{"compound": "pyrite-type MnSe2", "space_group": "Pa-3", "method": "r2SCAN, at 300 K with vibrations", "volume at 300 K with vibrations by r2SCAN [Å³ per atom]": 22.18, "measured": "volume = 22.02 Å³/atom (diffraction)"}
{"compound": "ZnO", "space_group": "F-43m", "method": "r2SCAN, at 300 K with vibrations", "volume at 300 K with vibrations by r2SCAN [Å³ per atom]": 11.89, "measured": "ZnO (P63mc): volume = 11.90 Å³/atom (293 K, diffraction)"}